At the r2SCAN meta-GGA level, a niobium dopant on a hafnium site (Nb_Hf) in rock-salt hafnium(III) nitride (1 in every 27 substituted) (remark: doubtful) shows a substitution energy of 1.32 eV.
At the DFT (PBE) level, neutral antisite germanium on the silicon sublattice (Ge_Si) (next to 4 Si) in GeSi2 in No. 119 (30 atoms/cell) shows an average outward breathing displacement of the defect's nearest neighbours of 0.045 Å and a maximum change in position of a host atom of 0.045 Å.
According to PET-OMat-S (machine-learned potential), neutral antisite gallium on the zirconium sublattice (Ga_Zr) in Zr2Ga in No. 140 (24-atom cell, Zr-rich growth conditions) has a defect formation energy of 1.89 eV.
According to DFT-LDA, Sb2SeSTe in P2/m (remark: doubtful: it includes the strain energy of another functional's geometry) has an E_f of -0.19 eV/atom.
According to DFT (PBE), an atomically thin sheet of CrNbSe4 in No. 31 (layer count 1) has a total magnetic moment per atom of 0.43 μB per atom.
At the WC level, a neutral oxygen vacancy (V_O) (3-fold site) in Ba2LaNbO6 in No. 12 (30-atom supercell, elemental reference states) (remark: doubtful: it includes the strain energy of another functional's geometry) shows a defect formation energy of 6.40 eV.
According to PET-OMAD-S (machine-learned potential), the (11-20) surface plane of GeBiTe2 in No. 166 (thickness t = 8.3 Å) has a surface energy of 0.38 J m⁻².
At the DFT (PBE) level, the neutral indium self-interstitial (In_i) in GaIn3N4 in No. 215 (32 atoms/cell) shows a maximum change in position of a host atom of 2.194 Å.
At the HSE06 hybrid DFT level, the (001) surface plane of thorium orthogermanate in No. 88 (thickness t = 5.7 Å) shows a calculated E_g (direct) of 5.370 eV.
According to SCAN, sodium iron arsenide in No. 129 (remark: doubtful: it includes the strain energy of another functional's geometry) has an E_f of -0.20 eV/atom.
According to DFT-LDA, the (11-20) surface plane of hexagonal molybdenum monophosphide (thickness t = 6.5 Å) (remark: doubtful: it includes the strain energy of another functional's geometry) has a surface energy of 2.73 J m⁻².
According to DFT-LDA, an atomically thin sheet of B4PN3 has an average two-dimensional elastic modulus E_2D of 217.7 N/m.
According to DFT (PBEsol), a sulfur dopant on a tellurium site (S_Te) in PdTeSe in No. 156 (1 in every 9 substituted) has a lattice parameter along the a axis of 3.872 Å, a c of 4.875 Å, a ⟨d_NN⟩ (dopant site, 3-fold coordination) of 2.400 Å and a relative change in volume per atom of -1.300 %.
According to DFT (PBE), the (11-20) surface plane of LiNbO3-type zinc metatitanate in No. 161 (thickness t = 7.7 Å) has a calculated E_g (direct) of 2.685 eV. Experimentally, bulk ZnTiO3 (R-3) has a band gap of 3.1 eV.
At the r²SCAN+rVV10 level, an atomically thin sheet of graphite (carbon) in No. 194 (3-layer slab) shows a cleavage energy E_cl of 0.41 J m⁻².
At the DFT (PBE) level, the (11-20) surface of In2GaSb3 in P3m1 (6.8 Å film) shows a calculated E_g (direct) of 0.556 eV.
According to DFT-LDA, an atomically thin sheet of TiSn2S6 in No. 12 (layer count 1) has an ionisation energy of 6.54 eV.
At the HSE06@PBE level, the (11-20) surface of LaAgF4 in R-3m (4.1 Å film) shows a calculated E_g (direct) of 5.499 eV.
According to r2SCAN meta-GGA, the (10-10) surface plane of cobalt monoaluminide in No. 166 (thickness t = 4.6 Å) has a total magnetic moment per atom of 0.53 μB per atom.
According to HSE06 hybrid DFT, the (010) surface plane of Pb5S4Te in No. 12 (thickness t = 8.6 Å) has an ionisation energy of 5.15 eV.
At the RPBE level, the (11-20) surface plane of InAlPAs in No. 156 (thickness t = 10.3 Å) shows an electron affinity χ of 3.83 eV.
At the PW91 level, the (100) surface plane of WRuO4 in No. 65 (thickness t = 3.4 Å) shows a calculated band gap of 0.00 eV.
At the DFT-LDA level, a slab cut parallel to the (110) plane of AgCuAl2 (around 8 angstroms thick, outermost silver swapped out for nickel) shows an average nearest-neighbor distance ⟨d_NN⟩ of 2.386 Å, a z_max − z_min of the atomic positions of 7.190 Å and a distance from a substituent to the closest unsubstituted atom of the slab of 2.259 Å.
According to RPBE+D3, the (110) surface plane of stannic sulfide in No. 122 (thickness t = 7.6 Å) has a calculated E_g (direct) of 1.450 eV. Measurements on bulk SnS2 (P-3m1) find a smallest direct gap of 2.88 eV (optical measurement).